Calculated properties

formula & space group & system & method & volume [Å^3/atom] & measured \\
\hline
SnS & Pnma & -1.2% [001] uniaxial strain & DFT-PBEsol & 23.3 & unstrained SnS (Pnma): volume 24.31 Å³/atom (diffraction) \\
SnPbGe4S2Te4 & Cm & - & DFT-PBEsol & 25.8 & - \\
zinc-blende SiGe & - & - & DFT-PBEsol & 21.3 & - \\
NaLi2BrI2 & I4/mmm & at 1 GPa & DFT-PBEsol & 24.9 & - \\
ZrRu$_{4}$Ge$_{3}$ & Im$\bar{3}$m & - & r²SCAN+D3(BJ) & 14.2 & - \\
TaSiCSn & R3m & - & PET-OMat-S (machine-learned potential) & 17.6 & - \\
Au$_{3}$RhHf$_{2}$ & P4mm & -1% [110] uniaxial strain & TM & 17.3 & - \\
Cd6Te5Se & P31m & - & DFT-r2SCAN & 34.1 & - \\